Relaxed structures from a DFT study of Br on O's site in LaAlO3 (R-3c)

They can include metastable forms and reference structures, such as a clean host or a free molecule. Learned potentials proposed many of the starting structures, and made any amorphous part.

A periodic cell (Al16BrLa16O47, charge +1), relaxed in r2SCAN with forces of up to 0.12 eV/Å left:
80
Lattice="-5.3688 3.0997 8.7405 -5.3688 -3.0997 -8.7405 0 -6.1993 8.7405" pbc="T T T"
La -5.717 -3.098 -5.461
O -5.099 -4.553 -3.412
O -6.706 -2.375 -3.35
O -3.97 -2.042 -3.058
Al -5.333 -3.087 -2.21
O -6.711 -4.052 -1.275
La -5.362 -6.202 -1.091
La -8.038 -1.581 -1.134
O -5.56 -1.604 -1.051
La -2.67 -1.518 -1.05
O -4.032 -3.834 -1.037
Al -2.676 -4.638 0.009
Al -10.702 -0.017 0.025
Al -5.385 -0.038 0.008
O -6.656 -5.623 0.95
O -9.34 -1.054 0.877
O -7.762 -3.246 0.986
O -4.006 -0.845 1.018
La -5.316 -3.14 1.065
O -2.562 -3.107 1.09
O -5.097 -7.843 1.222
O -3.974 -5.385 1.171
O -6.681 -0.765 1.168
O -1.335 -0.72 1.171
Al -8.018 -1.841 1.984
Al -5.34 -6.221 2.21
Al -2.725 -1.577 2.169
O -9.408 -2.594 3.039
O -6.768 -7.05 3.197
O -5.565 -4.637 3.227
O -4.075 -2.39 3.184
La -8.049 -4.687 3.269
La -2.676 -4.614 3.289
O -6.768 -2.312 3.331
Br -8.359 -0.004 3.281
La -5.33 -0.001 3.279
O -2.852 -0.005 3.281
O -1.394 -2.253 3.354
O -4.04 -6.71 3.517
Al -10.71 -3.08 4.345
Al -5.39 -3.11 4.338
Al -2.651 -7.46 4.571
O -9.348 -3.912 5.391
O -4 -3.934 5.369
O -5.263 -1.538 5.443
O -6.682 0.77 5.393
O -7.938 -6.189 5.456
La -5.391 -6.169 5.495
La -2.731 -1.573 5.478
O -4.008 0.846 5.541
O -2.39 -6.049 5.561
O -6.673 -3.818 5.556
O -1.288 -3.674 5.606
La -8.004 -1.66 5.6
Al -8.048 -4.668 6.546
Al -5.385 0.031 6.547
Al -2.665 -4.595 6.594
O -9.406 -5.475 7.586
O -4.055 -5.508 7.575
La -5.363 -3.103 7.65
O -2.911 -3.106 7.65
O -6.731 -0.842 7.574
O -5.56 1.588 7.617
O -6.732 -5.372 7.715
O -8.16 -3.106 7.65
O -4.053 -0.702 7.716
O -1.34 -5.257 7.826
Al -2.663 -1.61 8.7
La -8.003 -4.553 9.692
O -6.671 -2.383 9.74
O -5.262 -4.66 9.844
La -2.73 -4.635 9.812
La -5.388 -0.039 9.799
O -3.996 -2.266 9.931
Al -5.39 -3.094 10.955
O -6.771 -3.894 11.96
O -4.078 -3.822 12.106
O -5.561 -1.571 12.071
Al -2.728 -4.626 13.127
La -5.316 -3.068 14.225

A periodic cell (Al16BrLa16O47, charge -1), relaxed in r2SCAN with forces of up to 0.43 eV/Å left:
80
Lattice="-5.3688 3.0997 8.7405 -5.3688 -3.0997 -8.7405 0 -6.1993 8.7405" pbc="T T T"
La -5.489 -3.091 -5.465
O -5.327 -4.613 -3.327
O -4.166 -2.096 -3.316
O -6.835 -2.386 -3.208
Al -5.359 -3.064 -2.207
O -3.916 -3.791 -1.186
La -5.38 -6.197 -1.098
O -6.595 -3.96 -1.053
La -8.079 -1.569 -1.143
O -5.368 -1.536 -1.102
La -2.717 -1.518 -1.057
Al -2.69 -4.627 0.004
Al -10.725 -0.026 0.012
Al -5.409 -0.013 0.003
O -6.869 -0.85 0.882
O -4.136 -5.366 0.976
O -8.08 -3.254 0.991
La -5.352 -3.112 1.046
O -1.461 -0.708 1.008
O -5.321 -7.783 1.14
O -2.694 -3.099 1.091
O -9.526 -1 1.114
O -6.805 -5.539 1.153
O -4.142 -0.845 1.175
Al -8.059 -1.841 1.975
Al -5.342 -6.192 2.2
Al -2.684 -1.564 2.166
O -6.591 -2.373 3.051
O -1.223 -2.256 3.165
O -3.883 -6.76 3.266
La -8.044 -4.695 3.255
O -5.359 -4.637 3.263
La -2.68 -4.599 3.279
O -9.246 -2.527 3.287
Br -8.051 0.005 3.271
La -5.204 0.002 3.27
O -2.677 0.006 3.269
O -6.598 -7.027 3.379
O -3.907 -2.361 3.366
Al -10.713 -3.1 4.341
Al -5.391 -3.086 4.331
Al -8.059 -7.726 4.376
Al -2.696 -7.452 4.57
O -6.841 -3.815 5.346
O -1.441 -3.762 5.38
O -5.446 -1.512 5.408
O -4.148 0.854 5.364
O -8.068 -6.194 5.455
La -5.393 -6.147 5.475
La -2.69 -1.55 5.464
O -2.708 -6.047 5.568
O -9.507 -3.93 5.563
O -4.16 -3.873 5.563
La -8.065 -1.634 5.57
O -6.875 0.847 5.661
Al -8.061 -4.661 6.534
Al -5.408 0.024 6.54
Al -2.695 -4.584 6.592
O -3.944 -0.747 7.505
O -6.621 -5.343 7.551
O -1.227 -5.321 7.604
O -8.053 -3.092 7.636
La -5.37 -3.093 7.64
O -2.673 -3.089 7.632
O -5.37 1.555 7.639
O -9.286 -5.493 7.728
O -6.618 -0.841 7.735
O -3.948 -5.43 7.784
Al -2.693 -1.607 8.691
La -8.068 -4.549 9.699
O -4.161 -2.326 9.711
La -2.69 -4.645 9.818
La -5.391 -0.046 9.81
O -5.45 -4.685 9.88
O -6.839 -2.38 9.927
Al -5.393 -3.107 10.95
O -3.912 -3.825 11.917
O -5.357 -1.549 12.008
O -6.599 -3.81 12.235
La -5.359 -3.073 14.237

A periodic cell (Al16BrLa16O47, atomic moments summing to 0.6 μB), relaxed in r2SCAN with forces of up to 0.17 eV/Å left:
80
Lattice="-5.3688 3.0997 8.7405 -5.3688 -3.0997 -8.7405 0 -6.1993 8.7405" pbc="T T T"
La -5.526 -3.091 -5.468
O -5.322 -4.603 -3.341
O -4.174 -2.097 -3.333
O -6.847 -2.382 -3.196
Al -5.359 -3.062 -2.214
O -3.911 -3.799 -1.198
La -5.389 -6.192 -1.101
O -6.589 -3.964 -1.054
La -8.079 -1.57 -1.143
O -5.354 -1.54 -1.098
La -2.714 -1.518 -1.058
Al -2.69 -4.627 0.006
Al -10.726 -0.027 0.017
Al -5.413 -0.014 0.003
O -6.881 -0.846 0.871
O -4.141 -5.376 0.96
O -8.087 -3.255 0.986
La -5.357 -3.125 1.04
O -1.474 -0.711 0.997
O -2.713 -3.099 1.091
O -9.537 -0.997 1.13
O -5.317 -7.79 1.15
O -6.808 -5.541 1.155
O -4.151 -0.842 1.184
Al -8.061 -1.84 1.974
Al -5.338 -6.195 2.199
Al -2.685 -1.564 2.166
O -6.578 -2.37 3.034
O -1.219 -2.268 3.154
O -3.866 -6.76 3.251
La -8.042 -4.696 3.252
O -5.347 -4.635 3.26
La -2.678 -4.594 3.284
O -9.231 -2.528 3.299
Br -8.027 0.004 3.27
La -5.197 0.001 3.266
O -2.68 0.006 3.27
O -6.592 -7.017 3.388
O -3.901 -2.354 3.38
Al -10.707 -3.096 4.343
Al -5.393 -3.083 4.328
Al -8.058 -7.726 4.375
Al -2.695 -7.452 4.569
O -6.847 -3.82 5.333
O -1.443 -3.756 5.378
O -5.468 -1.505 5.398
O -4.157 0.849 5.352
O -8.09 -6.194 5.453
La -5.397 -6.151 5.471
La -2.677 -1.547 5.465
O -2.718 -6.043 5.568
O -9.513 -3.919 5.582
O -4.164 -3.862 5.573
La -8.066 -1.64 5.582
O -6.883 0.847 5.67
Al -8.061 -4.662 6.534
Al -5.412 0.024 6.54
Al -2.693 -4.582 6.593
O -6.613 -5.346 7.54
O -3.942 -0.757 7.491
O -1.221 -5.317 7.602
O -8.034 -3.094 7.64
La -5.37 -3.095 7.636
O -2.67 -3.091 7.635
O -5.357 1.556 7.636
O -9.28 -5.486 7.742
O -6.61 -0.841 7.747
O -3.943 -5.423 7.797
Al -2.692 -1.607 8.689
La -8.066 -4.548 9.698
O -4.164 -2.336 9.702
La -2.676 -4.644 9.82
La -5.391 -0.04 9.815
O -5.472 -4.691 9.888
O -6.844 -2.373 9.943
Al -5.394 -3.109 10.953
O -3.906 -3.835 11.904
O -5.346 -1.553 12.015
O -6.584 -3.813 12.25
La -5.361 -3.064 14.248

A periodic cell (Al40BrLa40O119, charge +1), relaxed in r2SCAN:
200
Lattice="-2.6844 -4.6495 13.1107 8.0532 7.7492 8.7405 -13.4219 1.5498 4.3702" pbc="T T T"
O -1.349 2.235 3.241
O -2.87 0.003 3.277
La -0.359 0.006 3.28
O 1.381 2.619 3.448
Al -8.072 1.526 4.366
Al -2.746 1.587 4.392
O -6.762 0.651 5.428
O -1.409 0.674 5.43
O -9.453 0.817 5.438
O -4.089 0.904 5.501
O -7.933 3.078 5.489
La -5.393 3.117 5.462
O -2.555 3.114 5.468
La -0.045 3.151 5.49
O 2.955 3.253 5.547
O 1.309 1.091 5.631
Al 0.013 0.033 6.548
Al -5.37 0.002 6.551
Al 2.686 4.71 6.591
O -6.669 -0.887 7.612
O -1.295 -0.928 7.568
O -9.356 -0.726 7.612
La -7.992 1.553 7.644
O -5.549 1.553 7.643
O 1.369 3.746 7.605
O -4.002 3.757 7.611
La 5.367 6.212 7.643
O -3.984 -0.645 7.679
Br -11.027 1.547 7.65
O -0.226 1.529 7.705
La -2.7 1.557 7.657
O -9.361 3.825 7.674
O -6.677 3.992 7.68
O -1.321 4 7.684
O 4.066 4.046 7.738
Al -2.684 -1.543 8.737
Al -5.369 3.105 8.741
Al -0.012 3.104 8.745
Al -10.716 3.392 8.943
O -13.188 0.069 9.744
O -1.381 -2.443 9.782
O -7.939 0.023 9.801
La -5.384 0 9.834
O -2.49 0.012 9.814
La -0.001 0.009 9.825
O -4.076 2.191 9.782
O 1.297 2.208 9.804
O -5.217 4.649 9.83
La -2.692 4.649 9.822
La 2.672 4.644 9.832
La -7.998 4.675 9.849
O 0.188 4.662 9.8
O 3.971 6.848 9.792
O -1.388 6.852 9.776
O -4.064 -2.169 9.886
O -9.456 2.288 9.859
O -6.759 2.443 9.862
O -1.391 2.479 9.896
O 1.297 7.108 9.874
O 6.649 7.085 9.867
La -10.706 -0.106 9.99
Al -5.364 -3.088 10.924
Al -8.071 1.572 10.927
Al -2.693 1.55 10.92
Al 2.682 1.551 10.936
Al -5.371 6.207 10.917
Al -0.004 6.186 10.905
Al 5.318 6.166 10.907
O -1.302 5.241 11.912
O -10.904 -1.557 12.03
La -8.046 -1.557 12.03
O -5.562 -1.551 12.02
La -2.699 -1.543 12.009
O -0.168 -1.539 12
O -9.355 0.641 11.992
O -3.995 0.63 11.96
O 1.376 0.655 11.974
O -12.033 0.888 12.042
O -6.682 0.89 12.043
O -8.215 3.107 12.042
La -5.388 3.095 12.017
O -2.903 3.074 12.009
La 0.003 3.095 12.005
O 2.517 3.093 12.025
O -6.676 5.309 11.983
O 4.045 5.305 11.977
O -3.994 5.544 12.038
O 1.377 5.538 12.049
La -2.685 7.735 11.963
O -0.167 7.733 11.995
La 2.659 7.748 12.01
O -5.579 7.776 11.964
O -3.98 -3.716 12.093
O -1.309 0.904 12.062
La -10.739 3.118 12.067
Al -10.742 0.001 13.138
Al -5.371 -0.004 13.104
Al 0.002 0.024 13.102
Al -2.681 4.587 13.065
Al 2.684 4.641 13.103
Al -8.064 4.655 13.121
Al -5.351 9.273 13.115
O -4.053 8.22 14.034
O -4.052 -0.936 14.135
O -1.371 3.678 14.124
O -2.416 6.055 14.1
O -7.891 -3.097 14.2
La -5.399 -3.077 14.17
O -9.442 -0.899 14.174
O -6.751 -0.66 14.243
O -1.368 -0.68 14.232
O -12.124 -0.645 14.236
O -5.198 1.534 14.196
La -2.691 1.534 14.201
O 0.194 1.53 14.219
O -10.57 1.552 14.207
La -8.046 1.553 14.205
La 2.696 1.554 14.21
O -6.754 3.746 14.168
O 3.999 3.769 14.162
O -4.075 3.98 14.241
O 1.313 3.986 14.237
La -5.402 6.15 14.177
O -7.888 6.185 14.221
La 0.055 6.173 14.178
O 2.84 6.199 14.202
La 5.335 6.176 14.237
O -2.456 -3.162 14.291
O -9.438 3.991 14.253
Al -2.659 7.46 15.086
Al -13.424 -1.546 15.263
Al -8.068 -1.55 15.301
Al -2.668 -1.544 15.32
Al -5.379 3.09 15.298
Al 0.005 3.092 15.284
O -3.981 6.676 16.213
O -6.685 2.175 16.333
O -1.309 2.209 16.348
O -9.374 -2.451 16.356
O -14.719 -2.425 16.359
O -12.042 -2.193 16.411
O -6.704 -2.204 16.431
La -10.724 0.016 16.38
O -8.24 -0.006 16.392
La -5.383 0.005 16.385
O -2.902 0.039 16.352
La 0.009 0.059 16.39
O -9.365 2.437 16.432
O -4.005 2.453 16.433
O 1.389 2.46 16.429
La -8.066 4.643 16.392
O -5.592 4.611 16.425
La -2.675 4.59 16.384
O -0.156 4.634 16.376
La 2.674 4.647 16.396
O 5.179 4.654 16.396
O -6.709 7.078 16.431
Al -8.059 1.549 17.48
Al -2.698 1.552 17.478
Al 2.69 1.571 17.484
Al -5.352 6.199 17.453
Al -0.01 6.196 17.454
La -13.392 -1.446 18.415
O -12.109 0.654 18.515
O -6.767 0.661 18.537
O -1.395 0.671 18.535
O -4.056 5.335 18.544
O 1.3 5.32 18.532
O -9.441 0.889 18.613
O -4.081 0.9 18.61
O 1.311 0.983 18.646
O -7.88 3.115 18.561
La -5.375 3.104 18.563
O -2.529 3.105 18.567
La -0.003 3.115 18.57
O 2.889 3.133 18.569
O -1.374 5.535 18.619
O -6.735 5.592 18.639
Al -10.752 0.011 19.686
Al -5.393 0.011 19.667
Al -2.688 4.626 19.671
Al -8.052 4.658 19.668
O -5.554 1.556 20.75
O -9.351 3.761 20.715
O -3.995 3.752 20.71
O 1.379 3.754 20.716
O -10.904 1.579 20.755
La -8.063 1.56 20.753
La -2.704 1.552 20.761
O -0.204 1.566 20.771
O -6.674 4.007 20.79
O -1.308 4.002 20.799
La -5.387 6.199 20.753
Al -5.376 3.1 21.834
Al -0.013 3.098 21.85
O -9.436 2.202 22.89
La -2.683 4.641 22.943
La -8.051 4.652 22.941
O -5.202 4.651 22.933
O -6.758 2.45 22.965

A periodic cell (Al40BrLa40O119, atomic moments summing to 0.6 μB), relaxed in r2SCAN:
200
Lattice="-2.6844 -4.6495 13.1107 8.0532 7.7492 8.7405 -13.4219 1.5498 4.3702" pbc="T T T"
O -2.767 0.004 3.277
La -0.243 0.005 3.284
O -1.252 2.241 3.34
O 1.472 2.588 3.34
Al -8.062 1.522 4.367
Al -2.713 1.571 4.388
O -9.517 0.759 5.302
O -4.138 0.881 5.403
O -6.813 0.655 5.521
O -1.447 0.668 5.505
O 1.244 1.053 5.516
O -8.026 3.064 5.507
La -5.375 3.111 5.459
O -2.614 3.101 5.48
La -0.027 3.15 5.486
O 2.825 3.255 5.567
Al -5.345 -0.009 6.551
Al 0.023 0.033 6.555
Al 2.698 4.717 6.602
O -3.9 -0.661 7.592
La -7.913 1.549 7.648
Br -10.846 1.551 7.647
O -5.427 1.553 7.644
O -6.592 3.967 7.587
O -1.24 3.996 7.607
O 4.151 4.026 7.648
La 5.39 6.211 7.649
O -6.582 -0.866 7.715
O -1.216 -0.896 7.679
O -0.12 1.545 7.694
La -2.677 1.557 7.658
O -3.913 3.775 7.714
O 1.446 3.785 7.723
O -9.266 3.879 7.816
Al -2.67 -1.545 8.74
Al -5.348 3.11 8.746
Al 0.002 3.106 8.753
Al -10.718 3.396 8.954
O -4.117 -2.198 9.79
O -13.271 0.045 9.781
O -8.028 0.028 9.796
La -5.366 -0.006 9.842
O -2.576 0.006 9.827
La 0.003 0.006 9.83
O -6.812 2.428 9.775
O -1.447 2.451 9.797
La -2.679 4.648 9.826
O 0.108 4.649 9.828
La 2.687 4.648 9.842
O -5.297 4.651 9.827
O 1.245 7.077 9.768
O 6.613 7.083 9.798
O -1.436 -2.433 9.879
O -4.131 2.208 9.884
O 1.246 2.212 9.896
La -8.009 4.677 9.868
O -1.439 6.856 9.865
O 3.927 6.861 9.887
La -10.711 -0.101 9.996
O -9.521 2.335 9.994
Al -5.353 -3.09 10.93
Al -2.677 1.548 10.925
Al -8.065 1.572 10.932
Al -5.36 6.2 10.919
Al 0.014 6.188 10.91
Al 5.351 6.178 10.919
O -6.606 0.863 11.947
O -3.92 5.512 11.937
O -3.904 -3.745 11.998
O -10.802 -1.555 12.031
La -8.027 -1.555 12.026
O -5.446 -1.552 12.022
La -2.684 -1.549 12.016
O -0.066 -1.539 12.002
O -11.958 0.887 11.975
O -1.225 0.889 11.973
La -5.369 3.087 12.018
O -2.782 3.074 12.007
La 0.02 3.092 12.012
O 2.616 3.099 12.02
O -1.216 5.274 12.026
O 1.466 5.53 11.964
La -2.677 7.729 11.966
O -0.046 7.746 11.976
La 2.683 7.749 12.015
O -5.473 7.764 11.976
O -9.281 0.653 12.084
O -3.914 0.653 12.066
O 1.464 0.67 12.08
La -10.731 3.119 12.073
O -8.098 3.098 12.059
O -6.598 5.317 12.074
O 4.141 5.317 12.077
Al -10.727 0.001 13.145
Al -5.36 -0.009 13.109
Al 0.016 0.023 13.107
Al -2.673 4.579 13.064
Al 2.704 4.641 13.109
Al -8.046 4.652 13.129
Al -5.341 9.271 13.119
O -12.181 -0.664 14.143
O -6.81 -0.682 14.147
O -1.425 -0.691 14.14
O -4.133 3.94 14.139
O 1.262 3.965 14.143
O -2.55 6.041 14.104
O -7.968 -3.105 14.214
La -5.377 -3.085 14.191
O -4.109 -0.911 14.242
O -10.64 1.547 14.221
O -5.289 1.526 14.205
La -2.682 1.531 14.206
O 0.111 1.53 14.223
La 2.705 1.549 14.211
La -8.038 1.553 14.213
O -1.422 3.703 14.226
O -9.49 3.982 14.169
La -5.388 6.147 14.192
O -7.949 6.191 14.224
La 0.046 6.166 14.168
O 2.778 6.19 14.211
La 5.366 6.182 14.227
O -4.118 8.249 14.153
O -2.536 -3.144 14.269
O -9.498 -0.891 14.271
O -6.808 3.764 14.273
O 3.944 3.768 14.256
Al -2.66 7.453 15.085
Al -8.051 -1.552 15.304
Al -13.409 -1.549 15.265
Al -2.652 -1.544 15.322
Al -10.724 3.1 15.313
Al -5.365 3.084 15.301
Al 0.023 3.091 15.289
O -1.207 6.975 16.221
O -11.966 -2.205 16.331
O -6.608 -2.214 16.34
O -9.279 2.429 16.349
O -3.921 2.429 16.338
O 1.473 2.435 16.335
O -3.893 6.713 16.334
O -6.611 7.071 16.345
O -14.646 -2.422 16.437
La -10.703 0.007 16.391
O -8.13 -0.003 16.387
La -5.358 0 16.387
O -2.791 0.035 16.367
La 0.038 0.056 16.395
O -6.6 2.194 16.441
O -1.227 2.229 16.447
La -8.037 4.644 16.4
O -5.477 4.613 16.417
La -2.653 4.59 16.385
O -0.036 4.624 16.39
La 2.696 4.647 16.395
O 5.293 4.66 16.389
O -9.289 -2.425 16.466
Al -8.043 1.544 17.485
Al -2.682 1.554 17.484
Al 2.707 1.569 17.486
Al -5.335 6.193 17.462
Al 0.002 6.196 17.453
La -13.396 -1.453 18.414
O -9.495 0.856 18.517
O -4.135 0.879 18.52
O 1.263 0.949 18.55
O -1.433 5.516 18.517
O -6.791 5.556 18.539
O -12.167 0.668 18.622
O -6.82 0.662 18.631
O -1.45 0.702 18.641
O -7.958 3.099 18.579
La -5.363 3.101 18.568
O -2.611 3.106 18.569
La 0.01 3.119 18.574
O 2.8 3.128 18.576
O -4.112 5.341 18.642
O 1.244 5.344 18.634
Al -10.738 0.004 19.695
Al -5.376 0.01 19.671
Al -2.675 4.628 19.673
Al -8.037 4.655 19.672
O -10.778 1.586 20.746
O -5.453 1.56 20.747
O -6.59 3.995 20.703
O -1.224 3.988 20.706
La -8.048 1.558 20.758
La -2.68 1.551 20.766
O -0.081 1.574 20.77
O -9.266 3.787 20.822
O -3.908 3.766 20.811
O 1.459 3.775 20.816
La -5.371 6.199 20.754
Al -5.361 3.1 21.837
Al 0.006 3.1 21.855
O -6.809 2.432 22.877
La -8.047 4.65 22.946
O -5.273 4.645 22.94
La -2.673 4.642 22.945
O -9.489 2.224 22.991

A periodic cell (Al40BrLa40O119, charge -1), relaxed in r2SCAN:
200
Lattice="-2.6844 -4.6495 13.1107 8.0532 7.7492 8.7405 -13.4219 1.5498 4.3702" pbc="T T T"
O -2.733 0.002 3.273
La -0.211 0.001 3.286
O 1.483 2.574 3.317
O -1.238 2.254 3.363
Al -8.061 1.518 4.365
Al -2.709 1.567 4.386
O -9.521 0.727 5.275
O -4.141 0.858 5.38
O -6.817 0.665 5.536
O -1.452 0.682 5.525
O 1.234 1.029 5.487
O -8.056 3.063 5.504
La -5.375 3.105 5.457
O -2.651 3.096 5.48
La -0.029 3.145 5.482
O 2.781 3.247 5.576
Al -5.342 -0.012 6.548
Al 0.023 0.031 6.556
Al 2.697 4.715 6.603
O -3.892 -0.68 7.571
La -7.902 1.544 7.648
Br -10.8 1.553 7.64
O -5.388 1.552 7.64
O -6.584 3.952 7.568
O -1.23 3.979 7.584
O 4.163 4.013 7.626
La 5.39 6.209 7.648
O -6.573 -0.85 7.734
O -1.21 -0.871 7.707
O -0.077 1.549 7.689
La -2.673 1.553 7.657
O -3.902 3.791 7.738
O 1.458 3.804 7.753
O -9.259 3.904 7.841
Al -2.67 -1.548 8.738
Al -5.347 3.107 8.746
Al 0.003 3.105 8.752
Al -10.721 3.393 8.954
O 1.237 7.054 9.741
O -4.126 -2.226 9.762
O -13.321 0.032 9.795
O -8.055 0.016 9.806
La -5.365 -0.009 9.841
O -2.62 -0.002 9.833
La 0 0.001 9.826
O -6.817 2.409 9.757
O -1.456 2.428 9.77
O -5.33 4.646 9.83
La -2.674 4.646 9.823
O 0.064 4.645 9.832
La 2.69 4.644 9.84
O 6.607 7.061 9.772
O -1.445 -2.418 9.901
O -4.14 2.219 9.904
O 1.236 2.226 9.92
La -8.009 4.673 9.869
O -1.447 6.87 9.888
O 3.92 6.869 9.905
La -10.718 -0.1 9.978
O -9.527 2.349 10.015
Al -5.354 -3.094 10.928
Al -2.677 1.544 10.924
Al -8.066 1.569 10.932
Al -5.358 6.198 10.917
Al 0.016 6.186 10.909
Al 5.356 6.176 10.919
O -6.598 0.853 11.931
O -1.214 0.872 11.95
O -3.907 5.499 11.912
O 1.479 5.511 11.938
O -3.897 -3.762 11.974
O -10.761 -1.555 12.024
La -8.031 -1.554 12.022
La -2.683 -1.554 12.017
O -5.408 -1.549 12.011
O -0.024 -1.538 11.995
O -11.953 0.872 11.955
La -5.369 3.085 12.015
O -2.738 3.076 11.999
La 0.02 3.091 12.012
O 2.66 3.098 12.017
La -2.68 7.729 11.961
O -0.004 7.744 11.973
La 2.686 7.746 12.013
O -5.437 7.764 11.969
O -9.275 0.674 12.107
O -3.905 0.672 12.092
O 1.473 0.69 12.107
La -10.736 3.114 12.075
O -8.062 3.101 12.051
O -6.586 5.331 12.097
O -1.203 5.292 12.053
O 4.154 5.331 12.101
Al -10.729 -0.002 13.141
Al -5.361 -0.012 13.108
Al 0.017 0.02 13.107
Al -8.044 4.649 13.128
Al -2.674 4.577 13.061
Al 2.707 4.638 13.107
Al -5.342 9.269 13.117
O -12.19 -0.69 14.116
O -6.819 -0.703 14.121
O -1.435 -0.711 14.114
O -4.146 3.914 14.106
O 1.251 3.943 14.112
O -9.499 3.961 14.143
O -2.598 6.031 14.111
O -8.004 -3.112 14.215
La -5.368 -3.091 14.192
O -10.684 1.542 14.224
La -8.04 1.548 14.211
O -5.327 1.519 14.211
La -2.681 1.529 14.205
O 0.069 1.526 14.226
La 2.707 1.546 14.209
O -1.433 3.713 14.247
La -5.388 6.145 14.193
O -7.984 6.184 14.228
La 0.045 6.164 14.163
O 2.741 6.184 14.211
La 5.376 6.183 14.221
O -4.128 8.258 14.173
O -2.579 -3.144 14.264
O -9.507 -0.877 14.29
O -4.12 -0.901 14.261
O -6.82 3.769 14.292
O 3.933 3.78 14.28
Al -2.664 7.448 15.086
Al -13.41 -1.553 15.263
Al -8.05 -1.557 15.301
Al -2.653 -1.545 15.32
Al -10.725 3.096 15.312
Al -5.365 3.08 15.298
Al 0.024 3.088 15.287
O -1.197 6.955 16.199
O -11.962 -2.228 16.309
O -6.597 -2.234 16.317
O -9.269 2.409 16.323
O -3.908 2.417 16.315
O 1.485 2.422 16.312
O -6.595 7.058 16.321
La -10.711 0 16.395
O -8.091 -0.006 16.385
La -5.359 -0.005 16.383
O -2.752 0.038 16.36
La 0.036 0.055 16.393
La -8.036 4.639 16.401
O -5.439 4.614 16.405
La -2.655 4.588 16.381
O 0.004 4.624 16.381
La 2.7 4.644 16.391
O 5.34 4.658 16.385
O -3.88 6.732 16.365
O -14.641 -2.409 16.454
O -9.282 -2.411 16.483
O -6.589 2.209 16.467
O -1.213 2.247 16.476
Al 0.003 6.192 17.449
Al -8.044 1.539 17.484
Al -2.682 1.551 17.484
Al 2.707 1.566 17.485
Al -5.337 6.187 17.46
La -13.401 -1.452 18.417
O -9.505 0.836 18.494
O -4.147 0.859 18.491
O 1.25 0.926 18.52
O -6.803 5.528 18.506
O -1.442 5.492 18.487
O -12.178 0.682 18.645
O -8.002 3.094 18.58
La -5.366 3.1 18.563
O -2.65 3.098 18.576
La 0.012 3.118 18.574
O 2.762 3.119 18.58
O 1.235 5.347 18.648
O -6.831 0.676 18.656
O -1.462 0.71 18.662
O -4.124 5.347 18.66
Al -10.739 0.003 19.696
Al -5.376 0.006 19.67
Al -2.676 4.625 19.671
Al -8.036 4.652 19.669
O -10.738 1.587 20.741
O -5.409 1.559 20.744
O -6.579 3.974 20.674
O -1.215 3.973 20.682
La -5.373 6.2 20.749
La -8.05 1.556 20.758
La -2.682 1.551 20.765
O -0.043 1.576 20.764
O -9.254 3.804 20.848
O -3.898 3.783 20.837
O 1.469 3.79 20.839
Al -5.361 3.098 21.835
Al 0.007 3.099 21.852
O -6.819 2.412 22.849
La -8.046 4.647 22.948
O -5.317 4.641 22.938
La -2.671 4.637 22.943
O -9.499 2.23 23.011

A periodic cell (Al16BrLa16O47, charge +1), relaxed in r2SCAN with forces of up to 0.17 eV/Å left:
80
Lattice="-5.3688 3.0997 8.7405 -5.3688 -3.0997 -8.7405 0 -6.1993 8.7405" pbc="T T T"
La -5.551 -3.139 -5.422
Al -8.05 -1.551 -4.348
O -6.654 -2.374 -3.357
O -5.336 -4.714 -3.194
O -3.926 -2.398 -3.227
Al -5.337 -3.087 -2.178
O -5.314 -1.449 -1.223
La -5.398 -6.196 -1.122
O -6.75 -3.783 -1.08
La -8.034 -1.585 -1.134
O -4.076 -3.839 -0.986
La -2.679 -1.554 -1.016
Al -2.682 -4.616 -0.007
Al -10.701 -0.027 0.031
Al -5.396 -0.038 0.039
O -6.639 -5.624 0.943
O -9.323 -1.06 0.857
O -6.661 -1.123 0.976
O -3.977 -0.825 1.035
O -3.961 -5.521 1.093
La -5.351 -3.172 1.083
O -1.278 -0.88 1.126
O -8.039 -3.425 1.221
O -2.665 -3.171 1.191
O -5.196 -7.912 1.311
Al -8.053 -1.875 2.013
Al -5.34 -6.238 2.221
Al -2.687 -1.583 2.189
O -5.429 -4.577 3.136
Br -8.069 0.151 3.054
O -9.463 -2.268 3.224
O -2.686 0.041 3.21
O -6.762 -6.922 3.284
La -8.049 -4.732 3.303
La -2.69 -4.611 3.298
O -4.08 -2.252 3.287
La -5.198 -0.041 3.328
O -6.802 -2.343 3.361
O -1.413 -2.291 3.396
O -4.07 -6.75 3.553
Al -10.718 -3.116 4.348
Al -5.397 -3.123 4.353
Al -2.678 -7.49 4.607
O -9.326 -3.92 5.352
O -3.99 -3.939 5.376
O -6.634 0.783 5.367
La -5.385 -6.175 5.515
O -6.66 -3.985 5.465
O -1.269 -3.989 5.464
La -8.05 -1.593 5.509
O -5.379 -1.621 5.549
La -2.684 -1.566 5.478
O -3.953 0.651 5.472
O -8.051 -6.276 5.551
O -2.664 -6.225 5.801
Al -8.053 -4.664 6.513
Al -2.68 -4.616 6.62
Al -5.387 0.021 6.558
O -8.066 -3.022 7.529
O -2.701 -2.99 7.484
O -5.43 1.659 7.514
La -5.346 -3.085 7.622
O -6.781 -0.671 7.638
O -6.763 -5.391 7.725
O -9.435 -5.313 7.652
O -4.097 -5.237 7.767
O -4.1 -0.741 7.757
O -1.366 -5.284 7.86
Al -2.684 -1.632 8.722
La -8.05 -4.458 9.561
O -6.659 -2.379 9.709
La -2.684 -4.67 9.847
O -4 -2.575 9.773
La -5.382 -0.036 9.821
O -5.523 -4.815 10.049
Al -5.403 -3.128 10.955
O -5.325 -1.467 11.871
O -4.092 -3.873 12.128
O -6.784 -3.581 12.182
La -5.353 -3.087 14.234
